formula	symmetry	system	functional	remark	calculated electronic band gap [eV]	experiment
NBrCl	No. 2	(100)-plane biaxial strain: +2.4%	evGW@r2SCAN	-	5.49	-
AlInN2	No. 115	-	hybrid DFT (HSE06)	-	2.26	Al0.5In0.5N (alloy, wurtzite, P63mc): optical gap 2.56 eV (film, sputtered on sapphire, degenerate n-type 10^20-10^21 cm-3, Burstein-Moss shifted)
Ag2InF5	No. 71	-	DFT (r2SCAN)	-	1.36	-
NbRu2In	No. 225	cell parameters taken from HfRu2In	HISS	doubtful	0.71	-
Mg2CdZnS4	Cm	-	vdW-DF-C09	-	2.33	-
RbCaCO3F	No. 187	cell parameters taken from RbSrCO3F	HISS+SOC	-	6.70	-
Mg2Zn3Se5	I-4m2	-	DFT (r2SCAN)	-	2.31	-
double perovskite Sr2AlTaO6	Fm-3m	-	hybrid DFT (HSE06)	-	5.21	-
Ca2MgCdO4	Cmmm	-	PBEsol+D3	-	1.86	-
Ti2Co2Al	No. 71	-	r2SCAN+rVV10	-	0.00	-
BaSe2	No. 15	-	DD-r2SCANH+SOC	-	1.98	-
BaSrSi4	No. 216	-	hybrid DFT (HSE06)	-	0.57	-
CsMgCl3	No. 221	cell parameters taken from CsCdCl3	evGW0@r2SCAN	-	7.03	unstrained CsMgCl3 (P63/mmc): band gap 8.5 eV
α-ZnP2	P43212	-	hybrid DFT (HSE06)	-	2.20	band gap 2.1 eV (single crystal, indirect gap)
Sr2TiZrO6	C2/m	-	HISS	-	5.00	-
Mg2CdO3	No. 71	-	DFT (r2SCAN)	-	2.43	-
Zr3Al	No. 59	cell parameters taken from Zr3Sn	AM05	-	0.00	unstrained Zr3Al (Pm-3m): band gap 0 eV (a metal, no gap)
SnZrI4Cl2	No. 2	-	CAM-B3LYP	-	4.47	-
TiNb2VN4	No. 25	-	mBEEF	-	0.00	-
MgBeZnSe3	No. 156	-	r2SCAN+rVV10	-	2.75	-
Au3In	No. 59	(001)-plane biaxial strain: -0.75%	hybrid DFT (HSE06)	-	0.00	-
Zn2GeSiSb4	No. 82	-	PBE0	-	1.28	-
Heusler MnPd2In	-	biaxially strained by +1.5% in the (001) plane, cell otherwise fixed	hybrid DFT (HSE06)	-	0.00	-
half-Heusler ScPtSb	-	-	hybrid DFT (HSE06)	-	0.97	-